hexagonal BN, +2% uniaxial strain along [11-20]
functional: LDA
theoretical energy gap: 3.32 eV
experiment: unstrained BN (h-BN, P63/mmc): band gap = 6.1 eV

ordered In₀.₅Ga₀.₅S, 2D slab, on the lattice of InGaSe2
functional: HSEsol
theoretical energy gap: 1.84 eV

InH2F (P4/mmm), +1.5% uniaxial strain along [001]
functional: LAK
density of states N(E) averaged over approximately EF ± 0.2 eV: 0.048 states/eV per atom

Li2N2S3O3 (C2), -1% uniaxial strain along [100]
functional: r2SCAN
remark: doubtful
directionally averaged hole effective mass (harmonic mean): 1.755 m_0

Al4PSbAs2 (I-4), +0.8% biaxial strain in the (110) plane
functional: r2SCAN
cell volume per atom: 24.0 Å³ per atom

sillimanite (Al₂SiO₅)
functional: SevenNet-l3i5 (machine-learned potential)
cell volume per atom: 10.7 Å³ per atom
experiment: volume = 10.38 Å³/atom (298 K, diffraction)

ScInN2 (P3m1)
functional: AM05
effective mass of electrons: 0.21 m_0

2H-AlP
functional: LDA
bulk elastic modulus: 89 GPa
experiment: AlP (F-43m): bulk modulus = 95 GPa

ordered Fe₃Ge₀.₅Si₀.₅ (P4/mmm), +1% biaxial strain in the (001) plane
functional: PBEsol
cell volume per atom: 11.3 Å³ per atom

ZrAl3-type Pd₃In (I4/mmm), started as I4/mmm (form 1)
functional: LDA
remark: doubtful
density of states N(E) averaged over approximately EF ± 0.2 eV: 0.367 states/eV per atom

SnSi₃C₂Ge₂ (Cm), +0.5% biaxial strain in the (001) plane
functional: r2SCAN
cell volume per atom: 16.6 Å³ per atom

B4NPAs2 (Pmm2)
functional: PBE+D3(BJ)
cell volume per atom: 14.7 Å³ per atom

Nb₃AlC₂ (P6₃/mmc), -1.5% uniaxial strain along [0001], other dimensions held
functional: PBEsol
density of states N(E) averaged over approximately EF ± 0.4 eV: 0.294 states/eV per atom
E_strain: 3.345 meV/atom
uniaxial stress σ (positive in tension): -5.487 GPa

Ba3SrZr2O8 (Amm2), +3% uniaxial strain along [001]
functional: WC
theoretical min. direct gap: 3.223 eV

CaNbO2S (P4/mmm), on the lattice of SrNbO2S
functional: LDA
average distance from each atom to its closest neighbor: 2.256 angstrom
mean distance d_avg of the 12 nearest atoms from the Ca site: 3.044 angstrom

Ti3W2Al11 (P4mm), -0.8% uniaxial strain along [110]
functional: PBE
density of states N(E) averaged over approximately EF ± 0.4 eV: 0.395 states/eV per atom